{"formula": "MnCrNb2", "sg": "Fm-3m", "case": "uniaxial [001] strain of -2%", "xc": "SCAN+rVV10", "N(E) within ~0.2 eV of EF [states/eV per atom]": 0.813, "average vF [10⁵ m/s]": 4.176, "E_strain [meV atom⁻¹]": 6.881, "stress along the uniaxial loading direction (positive for tension) [GPa]": -7.857}
{"formula": "ordered Cd0.25Hg0.5Zn0.25Te", "sg": "P-4m2", "case": "-1% biaxial strain parallel to (110)", "xc": "r2SCAN", "min. optical phonon freq. at Γ (imag. as negative) [cm^-1]": 22.00}
{"formula": "TaPt", "sg": "P4/nmm", "xc": "r2SCAN", "mass density [g/cm^3]": 18.69, "mean NN distance [Å]": 2.691, "a-axis lattice constant [Å]": 3.344, "unit-cell parameter c [Å]": 5.975, "mean bond length between the Pt site and its 14 nearest neighbours [Å]": 2.971}
{"formula": "cubic Ti3Sb", "xc": "PBEsol", "N(E) within ~0.2 eV of EF [states/eV per atom]": 1.653}
{"formula": "CdI2-type silicon disulfide", "case": "external pressure of 1.5 GPa", "xc": "rev-vdW-DF2", "theoretical energy band gap [eV]": 1.2}
{"formula": "Fe3CoSn8", "sg": "P422", "xc": "BLYP", "remark": "not the ground state", "N(E) within ~0.4 eV of EF [states/eV per atom]": 0.723, "electron spin polarization in an energy window around EF [%]": -33.16, "largest single-site spin moment (m_max) [μ_B]": 1.856}
{"formula": "wolframite-type NiMoO4", "sg": "P2/c", "case": "-1% biaxial strain in the (001) plane", "xc": "PBEsol+U", "remark": "not the ground state", "largest single-site spin moment (m_max) [μ_B]": 1.686, "lab value": "unstrained NiMoO4 (C2/m): ordered moment = 1.45 μB (for Ni, 1.5 K, neutron powder diffraction)"}
{"formula": "V4Pt", "sg": "C2/m", "xc": "PBEsol", "heat of formation [eV per atom]": -0.3}
{"formula": "W2TaB6", "sg": "R-3m", "xc": "r2SCAN", "mass density [g/cm^3]": 12.72, "mean NN distance [Å]": 1.945, "a-axis lattice constant [Å]": 5.294, "unit-cell parameter c [Å]": 9.900, "mean nearest-neighbour (NN) distance of tantalum for a coordination number of 12 [Å]": 2.426, "mean nearest-neighbour (NN) distance of tungsten for a coordination number of 12 [Å]": 2.414}
{"formula": "ordered Mg0.5Zn0.5Ga3", "sg": "P4/mmm", "xc": "PBEsol", "N(E) within ~0.2 eV of EF [states/eV per atom]": 0.353, "arithmetic mean of the Voigt and Reuss shear moduli [GPa]": 5.77, "Hill Young's modulus EH [GPa]": 16.78, "elastic modulus C11 [GPa]": 76.67, "elastic modulus C12 [GPa]": 57.22, "elastic modulus C13 [GPa]": 50.38}
{"formula": "hexagonal FeInO3", "sg": "P6_3/mmc", "case": "external pressure of 6 GPa", "xc": "LDA", "remark": "not the ground state", "net magnetic moment μ [μB per atom]": 0.5}
{"formula": "ZnMgLa2N", "sg": "P4/mmm", "xc": "PBEsol", "θD^el [K]": 321.7}
{"formula": "CoGaS", "sg": "Pmn21", "xc": "r2SCAN", "min. optical phonon freq. at Γ (imag. as negative) [cm^-1]": 80.18}
{"formula": "Sn2Rh", "sg": "Fm-3m", "xc": "vdW-DF-cx", "heat of formation [eV per atom]": -0.4}
{"formula": "Al2Ti6C", "sg": "P-62m", "case": "using the Ti6Ga2C cell parameters", "xc": "r2SCAN", "phonon-limited basal-plane resistivity at 300 K [μΩ·cm]": 181.0, "c-axis ρe-ph at 300 K [μΩ·cm]": 17.87, "λ": 0.315, "electron mean free path at 300 K [nm]": 3.545}
{"formula": "Ga3BN2P2", "sg": "P-4m2", "xc": "OFR2", "me* [mₑ]": 0.14}